Calculated properties

Within HSE, the point defect Va_Zn^{0} (site 3 of 5) in triclinic Zn5Hg2S6Se in P1, #1 (supercell of 28 atoms) (remark: doubtful: the run may have ended in a false, metastable or unconverged electronic or spin state) is found to have a calculated largest spacing between adjacent energy levels near the Fermi level of 1.873 eV and a calculated occupied-unoccupied gap of 0.000 eV. Within BEEF-vdW, the point defect Va_O^{0} (site 5 of 5) in triclinic H2InPO5 in P-1, #2 (supercell of 36 atoms) is found to have a calculated largest spacing between adjacent energy levels near the Fermi level of 3.467 eV and a calculated occupied-unoccupied gap of 3.467 eV. The point defect Se_P (site 2 of 2) in monoclinic Al7P4As3 in C2, #5 (1/8 substitution) was studied in PBEsol+D3, where its calculated largest spacing between adjacent energy levels near the Fermi level equals 1.405 eV and its calculated occupied-unoccupied gap equals 0.000 eV. Within DD-RSH-CAM, a neutral O vacancy (site 1 of 2) in Ca2VO3 in Immm (36-atom cell) is found to have a calculated largest spacing between adjacent energy levels near the Fermi level of 3.037 eV, a calculated occupied-unoccupied gap of 3.037 eV, a M_tot per cell of 0.000 μB and a largest local spin magnetic moment μ_spin of 2.506 μB. wadsleyite (Mg2SiO4) was studied in DFT-LDA, where its calculated largest spacing between adjacent energy levels near the Fermi level equals 4.735 eV and its calculated occupied-unoccupied gap equals 4.735 eV. When Mg2SiO4 (forsterite, Pnma) is measured, the optical gap is 7.5 eV (single crystal, onset of absorption, possibly excitonic, band gap may be higher, optical transmission). Within HSE, the point defect Va_Cd^{0} (site 1 of 2) in monoclinic Zn3CdO4 in Pm, #6 (supercell of 32 atoms) is found to have a calculated largest spacing between adjacent energy levels near the Fermi level of 1.216 eV, a calculated occupied-unoccupied gap of 0.324 eV, a M_tot per cell of 2 μB and a largest local spin magnetic moment μ_spin of 0.615 μB. Measurements on Zn3CdO4 (alloy, P63mc) find a band gap of 2.46 eV (film, near-band-edge luminescence). Within GW (G0W0@r²SCAN), chalcopyrite SnZnP2 in I-42d, #122 is found to have a calculated largest spacing between adjacent energy levels near the Fermi level of 1.567 eV and a calculated occupied-unoccupied gap of 1.567 eV. In experiments on SnZnP2 (I-42d), the band gap is 1.66 eV (298 K, direct). Within r²SCAN+D3(BJ), the point defect P_O (site 3 of 3) in triclinic TiCuO3 in P-1, #2 (1/18 substitution) is found to have a calculated largest spacing between adjacent energy levels near the Fermi level of 1.056 eV and a calculated occupied-unoccupied gap of 0.000 eV. Within HSE, the point defect Fe_Cu in stannite-type SnHgCu2Te4 (1/8 substitution) (remark: doubtful: the moment doesn't fit the electron count, so bands are partly filled on this k-mesh) is found to have a calculated largest spacing between adjacent energy levels near the Fermi level of 0.285 eV, a calculated occupied-unoccupied gap of 0.000 eV, a M_tot per cell of 4 μB and a largest local spin magnetic moment μ_spin of 3.559 μB. The point defect S_Cl^{0} in orthorhombic CrSCl in Pmmn, #59 (supercell of 24 atoms) was studied in HSE (remark: doubtful), where its calculated largest spacing between adjacent energy levels near the Fermi level equals 1.512 eV, its calculated occupied-unoccupied gap equals 1.512 eV, its M_tot per cell equals 23 μB and its largest local spin magnetic moment μ_spin equals 3.040 μB. tetragonal AlGaBeTe4 in I-4, #82 was studied in r²SCAN0, where its calculated largest spacing between adjacent energy levels near the Fermi level equals 2.616 eV and its calculated occupied-unoccupied gap equals 2.616 eV. Within HSE, Se substituting for P (site 2 of 2) in Sr8AuP5 in I-4 (1 in 10) is found to have a calculated largest spacing between adjacent energy levels near the Fermi level of 1.109 eV, a calculated occupied-unoccupied gap of 0.185 eV, a M_tot per cell of 1 μB and a largest local spin magnetic moment μ_spin of 0.054 μB. Within GGA-PBEsol, the point defect Ge_As (next to 4 Ga) in tetragonal Ga4BAs5 in I-4, #82 (1/15 substitution) is found to have a calculated largest spacing between adjacent energy levels near the Fermi level of 0.901 eV and a calculated occupied-unoccupied gap of 0.000 eV. Within HSE, monoclinic Zn2Cd2S3Se in P2, #3 is found to have a calculated largest spacing between adjacent energy levels near the Fermi level of 2.322 eV and a calculated occupied-unoccupied gap of 2.322 eV. A neutral S vacancy (site 1 of 4) in Li2CoSnS4 in Pc (32-atom cell) was studied in r²SCAN0, where its calculated largest spacing between adjacent energy levels near the Fermi level equals 3.565 eV, its calculated occupied-unoccupied gap equals 3.565 eV, its M_tot per cell equals 12 μB and its largest local spin magnetic moment μ_spin equals 2.654 μB. Experimentally, undoped Li2CoSnS4 (monoclinic, Pc) has a band gap of 2.42 eV. Within r²SCAN, the point defect Va_Se^{0} in orthorhombic ZnFr2Se2 in Ibam, #72 (supercell of 30 atoms) is found to have a calculated largest spacing between adjacent energy levels near the Fermi level of 1.498 eV and a calculated occupied-unoccupied gap of 1.498 eV. Within PBE0, the point defect Va_S^{0} in monoclinic SnPbLi2S2Se2 in C2, #5 (supercell of 32 atoms) is found to have a calculated largest spacing between adjacent energy levels near the Fermi level of 2.969 eV and a calculated occupied-unoccupied gap of 2.969 eV. A neutral Y vacancy in FrY2F7 in Cmmm (30-atom cell) was studied in HSE, where its calculated largest spacing between adjacent energy levels near the Fermi level equals 4.768 eV, its calculated occupied-unoccupied gap equals 1.371 eV, its M_tot per cell equals 3 μB and its largest local spin magnetic moment μ_spin equals 0.901 μB. The point defect S_Te (site 1 of 7) in triclinic HgCd6Te7 in P1, #1 (1/14 substitution) was studied in DSH, where its calculated largest spacing between adjacent energy levels near the Fermi level equals 1.184 eV and its calculated occupied-unoccupied gap equals 1.184 eV. The point defect As_Se (site 3 of 3) in orthorhombic CdCu2GeSe4 (1/16 substitution) was studied in HSE, where its calculated largest spacing between adjacent energy levels near the Fermi level equals 0.824 eV and its calculated occupied-unoccupied gap equals 0.000 eV. In the lab, undoped CdCu2GeSe4 (orthorhombic, Pmn21) shows a band gap of 1.2 eV. Within HSE, triclinic Zn4CdMgTe6 in P1, #1 is found to have a calculated largest spacing between adjacent energy levels near the Fermi level of 2.156 eV and a calculated occupied-unoccupied gap of 2.156 eV. tetragonal VLi7N4 in P4_2/nmc, #137 was studied in HSE, where its calculated largest spacing between adjacent energy levels near the Fermi level equals 3.470 eV and its calculated occupied-unoccupied gap equals 3.470 eV. Within r²SCAN, the point defect O_F in cubic ZnPbRb2F6 in Fm-3m, #225 (1/24 substitution) is found to have a calculated largest spacing between adjacent energy levels near the Fermi level of 3.292 eV and a calculated occupied-unoccupied gap of 0.381 eV. Within r²SCAN, the point defect Ga_Ag in monoclinic Ag2CO3 (1/12 substitution) is found to have a calculated largest spacing between adjacent energy levels near the Fermi level of 1.284 eV and a calculated occupied-unoccupied gap of 1.284 eV. Experiment gives Ag2CO3 (P21/m) an optical gap of 2.36 eV (from a Tauc plot for an indirect gap, at an unstated temperature, by diffuse reflectance, on a powder). The point defect Va_P^{0} (site 1 of 6) in monoclinic Al4GaB3P8 in Cm, #8 (supercell of 32 atoms) was studied in MS2, where its calculated largest spacing between adjacent energy levels near the Fermi level equals 0.229 eV and its calculated occupied-unoccupied gap equals 0.000 eV. tetragonal ScSi2NbO8 in I-4, #82 was studied in DD-RSH-CAM, where its calculated largest spacing between adjacent energy levels near the Fermi level equals 5.567 eV and its calculated occupied-unoccupied gap equals 5.567 eV. Bi substituting for As in CdAs2 in I4122 (25% Bi) was studied in r²SCANh, where its calculated largest spacing between adjacent energy levels near the Fermi level equals 0.719 eV and its calculated occupied-unoccupied gap equals 0.719 eV. Measurements on undoped CdAs2 (I4122) find a band gap of 1.0 eV (298 K). Within EV93, the point defect Va_Zn^{0} (site 6 of 6) in monoclinic Zn3S2Se in Pm, #6 (supercell of 24 atoms) is found to have a calculated largest spacing between adjacent energy levels near the Fermi level of 2.575 eV and a calculated occupied-unoccupied gap of 0.000 eV. The point defect Va_O^{0} (next to 1 Mo and 1 V) in tetragonal MoV2TiO10 in P4, #75 (supercell of 28 atoms) was studied in HSE, where its calculated largest spacing between adjacent energy levels near the Fermi level equals 0.866 eV, its calculated occupied-unoccupied gap equals 0.819 eV and its M_tot per cell equals 2 μB. Within WC, a neutral In vacancy in Y2ScInN4 in Cmmm (32-atom cell) (remark: doubtful: the moment doesn't fit the electron count, so bands are partly filled on this k-mesh) is found to have a calculated largest spacing between adjacent energy levels near the Fermi level of 0.822 eV and a calculated occupied-unoccupied gap of 0.000 eV. Within GGA-PBEsol, the point defect K_i^{0} in orthorhombic MnK2Se2 in Ibam, #72 (supercell of 30 atoms) (remark: not the ground state) is found to have a calculated largest spacing between adjacent energy levels near the Fermi level of 0.784 eV and a calculated occupied-unoccupied gap of 0.000 eV. monoclinic TaLi3O4 in P2/c, #13 was studied in SCAN, where its calculated largest spacing between adjacent energy levels near the Fermi level equals 5.074 eV and its calculated occupied-unoccupied gap equals 5.074 eV. In the lab, TaLi3O4 (alloy, Fm-3m) shows a band gap of 4.65 eV.